DFT results

PET-OMat-S (machine-learned potential) gives tetragonal Ni3Cu3Al2 (P-4m2) an elastic constant C44 of 102.9 GPa, a Poisson's ratio (Hill average) of 0.325, a longitudinal speed of sound in a polycrystal of 5.684 km/s, a transverse speed of sound in a polycrystal of 2.894 km/s and an elastic Debye temperature of 424.8 K.
PET-OMAD-S (machine-learned potential) predicts that rhombohedral PbSiGe2 (R3m) has a volume of 26.1 Å³/atom.
PET-MAD-S 1.6 (machine-learned potential) gives tetragonal Ba2ZrSnO6 (P4/mmm) (-1.5% uniaxial strain along [001]) an energy relative to the unstrained cell of 3.036 meV/atom and a uniaxial stress, positive in tension of -4.510 GPa.
PBEsol gives tetragonal CoCu (P4/nmm) an elastic constant C12 of 77.37 GPa, an elastic constant C13 of 168.0 GPa, an elastic constant C33 of 237.3 GPa, an elastic constant C44 of 119.3 GPa, a largest spin moment on one atom of 1.442 μB and a Drude plasma energy (mean over directions) of 6.327 eV.
PBE predicts that CoAg2Cu (Pmm2) (at 3 GPa) has a density of states within about 0.2 eV of the Fermi level of 0.915 states/eV per atom, a spin polarisation near the Fermi level of -66.71 % and a largest spin moment on one atom of 1.604 μB.
PBEsol gives ilmenite-type manganese metagermanate (+0.8% biaxial strain in the (0001) plane) a lattice constant a of 5.050 Å, a lattice constant c of 14.21 Å, a density of 5.572 g/cm³, a mean distance to the nearest neighbour of 1.927 Å, a shortest distance from Ge to its first shell of neighbours of 1.890 Å and a longest distance from Ge to its first shell of neighbours of 1.959 Å. As measured, unstrained MnGeO3 (R-3) has a = 5.015, c = 14.324 Å (X-ray diffraction). As measured, unstrained MnGeO3 (orthopyroxene, Pbca) has a density of 4.777 g/cm³ (calculated from lattice constants, X-ray diffraction).
PET-MAD-S 1.6 (machine-learned potential) gives a sheet of GeBi2Te4 (-0.8% uniaxial strain in its plane, at right angles to a shortest lattice vector) an energy relative to the unstrained cell of 0.326 meV/atom and a uniaxial stress, positive in tension of -0.548 N/m.
MACE-MPA-0 (machine-learned potential) predicts that tetragonal ordered CdS0.5Se0.5 (P-4m2) (+2.4% shear strain between [100] and [001]) (remark: without LO-TO splitting) has a highest zone-center phonon of 227 cm-1.
PBE+D3(BJ)-ATM predicts that rhombohedral LiScS2 (R-3m) (-1% biaxial strain in the (0001) plane) has a volume of 16.9 Å³/atom.
vdW-DF predicts that trigonal CdZrCSe (P3m1) (remark: doubtful) has an electron effective mass of 2.70 m_e.
PBE+D3(BJ) predicts that MoWSe4 (P-6m2) has a density of 8.352 g/cm³, a mean distance to the nearest neighbour of 2.530 Å, a lattice constant a of 3.276 Å, a lattice constant c of 12.74 Å and a mean distance from the W site to its 6 nearest neighbours of 2.534 Å.
PBEsol gives hexagonal HfWN2 (P-6m2) a volume of 10.8 Å³/atom.
PBE gives orthorhombic lanthanum indate (Pnma) (+1% biaxial strain in the (001) plane) an energy relative to the unstrained cell of 1.657 meV/atom and a mean in-plane stress, positive in tension of 1.993 GPa.
PET-OMat-S+D3(BJ) (machine-learned potential) gives trigonal Y2InN3 (P-3m1) a shear modulus (Hill average) of 94.63 GPa, a Young's modulus (Hill average) of 238.1 GPa, an elastic constant C11 of 312.8 GPa, an elastic constant C12 of 102.1 GPa, an elastic constant C13 of 89.22 GPa and an elastic constant C33 of 291.0 GPa.
PBE predicts that B27 titanium monosilicide (+1.5% biaxial strain in the (010) plane) has a density of states within about 0.2 eV of the Fermi level of 0.328 states/eV per atom.
PBEsol gives Si2SnGe (P31m) (-2% biaxial strain in the (0001) plane) a strain normal to the (0001) plane of 0.776 %.
PET-MAD-S 1.6 (machine-learned potential) gives hexagonal PbSnBi2 (P-6m2) an elastic constant C11 of 47.74 GPa, an elastic constant C12 of 58.94 GPa, an elastic constant C13 of 10.08 GPa, an elastic constant C33 of 93.80 GPa and an elastic constant C44 of 6.30 GPa.
PBEsol predicts that orthorhombic ordered GaP0.5As0.5 (Pmn2_1) (+1.6% uniaxial strain along [010]) has a volume of 21.5 Å³/atom.
PW91 gives B1 sodium iodide a theoretical smallest direct gap of 3.788 eV. Measurements on NaI (Fm-3m) find a band gap of 5.86 eV.
PBE predicts that hexagonal FeSbSe4 (P-6m2) has a density of states within about 0.2 eV of the Fermi level of 0.575 states/eV per atom, a spin polarisation near the Fermi level of -23.40 % and a largest spin moment on one atom of 2.000 μB.
PBEsol gives rhombohedral Sc2InGaSe6 (R3) (-2% biaxial strain in the (0001) plane) a volume of 23.1 Å³/atom.
PBE+D3(BJ) predicts that Ga3AlP3As (Cm) (+1.5% biaxial strain in the (001) plane) has an electron effective mass of 0.10 m_e.
MS2 predicts that trigonal V6PN2 (P-31m) (P-31m order with 33% unlike pairs) (remark: doubtful: it includes the strain energy of another functional's geometry) has a formation energy of -0.69 eV/atom.
PET-MAD-S 1.6 (machine-learned potential) predicts that tetragonal ordered Zr0.5Hf0.5O2 (P-4m2) (+2% biaxial strain in the (001) plane) has a volume of 11.6 Å³/atom.
PBEsol predicts that trigonal SnSi5 (P3m1) (-2.4% biaxial strain in the (0001) plane) has a volume of 21.4 Å³/atom.
PBE0@PBE predicts that a sheet of GeBi2SeTe3 (remark: doubtful) has an electron affinity of 4.69 eV.
PBE gives LuCoGe3 (Cmmm) a formation energy of -0.47 eV/atom.
PBEsol gives tetragonal Hf4NbN5 (I4/mmm) a volume of 11.2 Å³/atom.
LDA predicts that VRuSi (F-43m) has an elastic constant C44 of 38.95 GPa, a Poisson's ratio (Hill average) of 0.416, a longitudinal speed of sound in a polycrystal of 6.085 km/s, a transverse speed of sound in a polycrystal of 2.306 km/s and an elastic Debye temperature of 316.5 K.
PBEsol gives MnCoSn2 (P2/m) a volume of 17.3 Å³/atom.
PBE0@PBE predicts that trigonal ordered Ge1.5Si1.5N4 (P31c) (+3% biaxial strain in the (0001) plane, other dimensions held) has a theoretical band gap of 5.04 eV.
PBEsol gives a sheet of GaSe (+0.8% uniaxial strain along a shortest lattice vector) a lowest optical phonon at the zone centre (negative if imaginary) of 53.33 cm⁻¹.